{"formula": "TiNbCAl", "sg": "R3m", "case": "on the lattice of TiNbCSi", "xc": "MS2", "N(E) within ~0.2 eV of EF [states/eV per atom]": 0.322, "mean Fermi velocity ⟨vF⟩ [10⁵ m/s]": 3.609}
{"formula": "LuScTa2O8", "sg": "P2", "case": "-2% uniaxial strain along [001]", "xc": "MACE-MPA-0+D3(BJ) (machine-learned potential)", "atomic volume [Å^3/atom]": 12.0}
{"formula": "PtSbTe3", "sg": "R-3m", "xc": "DFT (PBEsol)", "remark": "doubtful: it includes the strain energy of another functional's geometry", "ΔEf [eV atom⁻¹]": -0.19}
{"formula": "barium strontium hafnium oxide (BaSrHf2O6)", "sg": "P4/mmm", "xc": "GW (G₀W₀@PBE)", "calculated lowest direct bandgap [eV]": 5.349}
{"formula": "indium gallium nitride (In3GaN4)", "sg": "Cm", "xc": "PET-OMat-S (machine-learned potential)", "ΔEf [eV atom⁻¹]": -0.07}
{"formula": "pyrochlore indium germanate", "case": "at 1.5 GPa", "xc": "DFT (PBEsol)", "lattice parameter along the a axis [Å]": 9.743, "ρ_calc [g/cm^3]": 6.993, "average distance from each atom to its closest neighbor [Å]": 1.949, "shortest In–neighbor distance in the first coordination shell [Å]": 2.110, "largest In–ligand distance in the first coordination shell [Å]": 2.110, "volume strain εV [%]": -0.688}
{"formula": "Ag3Sb", "sg": "P-6m2", "lab value": "Ag3Sb (phase not stated): formation enthalpy = -23 kJ/mol (298 K)", "xc": "DFT (PBEsol)", "ΔEf [eV atom⁻¹]": 0.14}
{"formula": "Cu3NbSe3S", "sg": "R3m", "xc": "GLLB-SC", "calculated lowest direct bandgap [eV]": 2.851}
{"formula": "PdHg7", "sg": "Pmm2", "xc": "PW91", "N(E) within ~0.2 eV of EF [states/eV per atom]": 0.324}
{"formula": "Er3Mn4Al4 intermetallic", "sg": "Immm", "xc": "DFT (PBE)", "ΔEf [eV atom⁻¹]": -0.17}
{"formula": "ZrTiO4", "sg": "I-4m2", "case": "+1% biaxial strain in the (001) plane", "xc": "PBEsol+D3(BJ)-ATM", "average electron effective mass [mₑ]": 0.70}
{"formula": "copper cadmium tin oxide (Cu2CdSnO4)", "sg": "P-3m1", "case": "+0.8% biaxial strain in the (11-20) plane", "xc": "r2SCAN meta-GGA", "remark": "doubtful: the average over energy may be far from the value at the Fermi level itself, and can even change the other way", "N(E) within ~0.2 eV of EF [states/eV per atom]": 0.560}
{"formula": "Cr2TeO6", "sg": "P42/mnm", "case": "+1.5% biaxial strain in the (001) plane, other dimensions held", "lab value": "unstrained Cr2TeO6 (P42/mnm): ordered moment = 2.45 μB (powder, for Cr, 4.2 K, neutron diffraction)", "xc": "DFT (PBE)", "remark": "not the ground state", "maximum local spin moment [μB]": 2.771, "mean in-plane stress σ∥ (positive = tensile) [GPa]": 5.854}
{"formula": "SnSi2CGe2", "sg": "P3m1", "xc": "r2SCAN meta-GGA", "atomic volume [Å^3/atom]": 19.7}
{"formula": "BeZn2 intermetallic", "sg": "Amm2", "xc": "PET-MAD-S 1.6 (machine-learned potential)", "ΔEf [eV atom⁻¹]": 0.12}
{"formula": "La3Ge2N3O4", "sg": "Immm", "xc": "RPBE", "ΔEf [eV atom⁻¹]": -1.66}
{"formula": "sodium barium lutetium selenide (Na3BaLuSe4)", "sg": "P-43m", "case": "+1% uniaxial strain along [001]", "xc": "HSE06@PBE", "calculated lowest direct bandgap [eV]": 3.414}
{"formula": "H2SeO4", "sg": "P212121", "case": "-0.5% uniaxial strain along [010]", "lab value": "unstrained H2SeO4 (P212121): volume = 11.54 Å³/atom (diffraction)", "xc": "MACE-MPA-0+D3(BJ) (machine-learned potential)", "atomic volume [Å^3/atom]": 12.1}
{"formula": "magnesium cadmium oxide (Mg3CdO4)", "sg": "Pm-3m", "case": "-1.5% biaxial strain in the (111) plane", "xc": "DFT (PBE)", "atomic volume [Å^3/atom]": 10.7}
{"formula": "C40 VSi2", "sg": "P6222", "xc": "MACE-MPA-0 (machine-learned potential)", "total energy with respect to the P6422 structure [meV atom⁻¹]": 0.00}
{"formula": "Hf2ZrV intermetallic", "sg": "Imm2", "case": "-1% biaxial strain in the (001) plane", "xc": "DFT (PBEsol)", "magnetic moment per atom [μ_B/atom]": 0.39}
{"formula": "HZO", "sg": "Cmmm", "xc": "DFT-LDA", "calculated band gap [eV]": 3.62}
{"formula": "CdGe2Te3", "sg": "P-3m1", "xc": "SevenNet-l3i5 (machine-learned potential)", "C44 [GPa]": 16.15, "Poisson's ratio from the Hill-averaged bulk and shear moduli": 0.320, "polycrystalline longitudinal sound velocity [km s⁻¹]": 3.325, "shear sound speed (polycrystalline) [km s⁻¹]": 1.711, "Debye temperature from elastic wave velocities [K]": 188.7}
{"formula": "rutile titanium dioxide", "lab value": "volume = 10.38 Å³/atom (diffraction)", "xc": "DFT (PBE)", "atomic volume [Å^3/atom]": 10.7}
{"formula": "titanium molybdenum selenide (TiMoSe4)", "sg": "P-6m2", "case": "+0.75% shear strain between [0001] and [11-20]", "xc": "PBE+D3(BJ)", "E_strain [meV atom⁻¹]": 0.046, "shear stress τ [GPa]": 0.101}
{"formula": "niobium tungsten oxide (NbWO5)", "sg": "I4mm", "case": "at 6 GPa", "xc": "r2SCAN meta-GGA", "atomic volume [Å^3/atom]": 17.6}
{"formula": "Ni", "sg": "Fm-3m", "case": "-2.25% uniaxial strain along [110], other dimensions held", "lab value": "unstrained Ni (fcc, Fm-3m): ordered moment = 0.6 μB (for Ni, 0 K, neutron diffraction)", "xc": "RPBE", "N(E) within ~0.2 eV of EF [states/eV per atom]": 1.691, "mean Fermi velocity ⟨vF⟩ [10⁵ m/s]": 2.786, "spin polarization P close to the Fermi level [%]": -79.84, "maximum local spin moment [μB]": 0.674, "E_strain [meV atom⁻¹]": 6.065, "uniaxial tensile stress (negative in compression) [GPa]": -8.035}
{"formula": "HfTaMoSi6", "sg": "P2", "case": "+1.2% biaxial strain in the (100) plane", "xc": "DFT (PBEsol)", "lattice parameter along the a axis [Å]": 4.745, "b-axis length [Å]": 6.646, "lattice constant c [Å]": 4.831, "ρ_calc [g/cm^3]": 7.844, "average distance from each atom to its closest neighbor [Å]": 2.578, "shortest Hf–neighbor distance in the first coordination shell [Å]": 2.657}
{"formula": "platinum palladium silicide (Pt3PdSi4)", "sg": "Pm", "xc": "DFT (PBE)", "N(E) within ~0.2 eV of EF [states/eV per atom]": 0.233}
{"formula": "fluorite-type Al2Cu", "xc": "DFT (PBE)", "N(E) within ~0.2 eV of EF [states/eV per atom]": 0.285, "mean Fermi velocity ⟨vF⟩ [10⁵ m/s]": 11.44}
{"formula": "Ge7Si", "sg": "Amm2", "xc": "PW91", "ΔEf [eV atom⁻¹]": 0.01}
{"formula": "AlB5N4P2", "sg": "P3m1", "xc": "PBE+D3(BJ)", "N(E) within ~0.4 eV of EF [states/eV per atom]": 0.118}